Calculated properties

Task: estimate the r²SCAN+U result for CrRh2VO6 (P21).
Answer: calculated direct gap Eg^dir 1.13 eV

Task: estimate the r²SCAN+U result for monoclinic iron orthotantalate (P2/c).
Answer: calculated direct gap Eg^dir 2.66 eV

Task: estimate the DFT-HSE06 result for monoclinic Y2Mg7S10 (yttrium magnesium sulfide) (C2/m).
Answer: calculated direct gap Eg^dir 3.40 eV and ΔE vs. competing phases 29 meV per atom

Measurements on PbBr2 (Pnma) find a band gap of 4.1 eV (8 K, two-photon excitation spectroscopy).
Task: estimate the DFT-HSE06 result for cotunnite-type plumbous bromide (Pnma).
Answer: calculated direct gap Eg^dir 4.14 eV

Task: estimate the DFT-HSE06 result for rhombohedral RbBaI3 (rubidium barium iodide) (R-3).
Answer: calculated direct gap Eg^dir 5.07 eV

Q: What does r²SCAN+D4 give for cubic silicon(IV) fluoride (I-43m)?
A: The calculated direct gap Eg^dir is 9.63 eV.

Task: estimate the DFT-HSE06 result for rhombohedral barium hexafluoridoplatinate(IV) (R-3m).
Answer: calculated direct gap Eg^dir 4.96 eV, D_calc 6.17 g/cm³ and ΔE vs. competing phases -202 meV per atom

Q: What does DFT-HSE06 give for tetragonal KAgHgI4 (potassium silver mercury iodide) (I-4)?
A: The calculated direct gap Eg^dir is 2.71 eV.

Q: What does DFT-HSE06 give for half-Heusler FeTaSb (F-43m)?
A: The calculated direct gap Eg^dir is 2.42 eV.

Task: estimate the r²SCAN+U result for Rb2FeGaO4 (Pc).
Answer: calculated direct gap Eg^dir 3.47 eV

As measured, MgGeO3 (R-3) has a density of 4.97 g/cm³ (ilmenite). As measured, MgGeO3 (Pbca) has an optical gap of 5.68 eV (polycrystal, 295 K, diffuse reflectance).
Q: What does PBE0 give for ilmenite-type MgGeO3 (R-3)?
A: The calculated direct gap Eg^dir is 6.88 eV, the D_calc is 4.98 g/cm³ and the ΔE vs. competing phases is 15 meV per atom.

Task: estimate the DFT-HSE06 result for rhombohedral NaLuMgSe3 (sodium lutetium magnesium selenide) (R3m).
Answer: calculated direct gap Eg^dir 3.57 eV

Task: estimate the DFT-HSE06 result for monoclinic VTc2O8 (vanadium technetium oxide) (C2/m).
Answer: calculated direct gap Eg^dir 1.01 eV

Task: estimate the r²SCAN+D3 result for monoclinic Cd2(OH)4·3H2O (C2).
Answer: calculated direct gap Eg^dir 3.17 eV

Task: estimate the DFT-HSE06 result for rhombohedral ZnCoSe2 (zinc cobalt selenide) (R3m).
Answer: calculated direct gap Eg^dir 2.45 eV

Experimentally, As2O3 (monoclinic, P21/c) has a band gap of 4.0 eV.
Q: What does DFT-HSE06 give for orthorhombic arsenious oxide (Fdd2)?
A: The calculated direct gap Eg^dir is 5.22 eV.

Q: What does DFT-HSE06 give for S (R-3)?
A: The calculated direct gap Eg^dir is 3.02 eV.

Q: What does DFT-r2SCAN give for orthorhombic Li4Nb2O5 (lithium niobium oxide) (Pmm2)?
A: The calculated direct gap Eg^dir is 1.47 eV.

Task: estimate the r²SCANh result for chalcopyrite CuBTe2.
Answer: calculated direct gap Eg^dir 1.90 eV, D_calc 6.35 g/cm³ and ΔE vs. competing phases 113 meV per atom

Task: estimate the DFT-HSE06 result for orthorhombic K2CuBi intermetallic (Cmcm).
Answer: calculated direct gap Eg^dir 1.52 eV

Measurements on Gd3Ga5O12 (Ia-3d) find a band gap of 5.7 eV (garnet, 298 K).
Q: What does DFT-r2SCAN give for gadolinium gallium garnet (GGG)?
A: The calculated direct gap Eg^dir is 4.03 eV.

Task: estimate the DFT-HSE06 result for K2CoFeTe3 (Cm).
Answer: calculated direct gap Eg^dir 1.15 eV

When KPF6 (α, cubic, Pa-3) is measured, the density is 2.591 g/cm³.
Task: estimate the r²SCAN0 result for tetragonal potassium hexafluorophosphate (I4/m).
Answer: calculated direct gap Eg^dir 11.10 eV, D_calc 2.18 g/cm³ and ΔE vs. competing phases 23 meV per atom

Task: estimate the DFT-PBE result for orthorhombic Tl2SrF4 (thallium strontium fluoride) (Pbam).
Answer: calculated direct gap Eg^dir 3.29 eV

When As2TeSe2 (amorphous) is measured, the optical gap is 1.0 eV (298 K, glass; edge at 15% transmission, 0.178 cm thick (absorption about 8 cm-1), optical transmission).
Task: estimate the DFT-HSE06 result for orthorhombic As2TeSe2 (Cmc2_1).
Answer: calculated direct gap Eg^dir 1.85 eV and calculated band gap in the presence of spin-orbit coupling 1.56 eV

Task: estimate the DFT-HSE06 result for tetragonal Mg4ReN5 (magnesium rhenium nitride) (I-4).
Answer: calculated direct gap Eg^dir 3.20 eV

Task: estimate the HSEsol result for rhombohedral KAu3S2 (potassium gold sulfide) (R-3m).
Answer: calculated direct gap Eg^dir 2.18 eV and D_calc 6.05 g/cm³

Task: estimate the DFT-HSE06 result for rhombohedral Ca2Y2Te5 (calcium yttrium telluride) (R-3m).
Answer: calculated direct gap Eg^dir 2.44 eV

Q: What does DFT-HSE06 give for trigonal Ba18Dy7Ga5O36 (barium dysprosium gallium oxide) (P321) (remark: 4f levels left out)?
A: The calculated direct gap Eg^dir is 4.65 eV.

Task: estimate the DFT-HSE06 result for cubic WMnSb (tungsten manganese antimonide) (F-43m).
Answer: calculated direct gap Eg^dir 0.90 eV

Task: estimate the r²SCAN+U+rVV10 result for rhombohedral CoWCl5 (cobalt tungsten chloride) (R3m).
Answer: calculated direct gap Eg^dir 2.82 eV

Q: What does DFT-HSE06 give for Lu3YTe6 (C2/m)?
A: The calculated direct gap Eg^dir is 1.90 eV.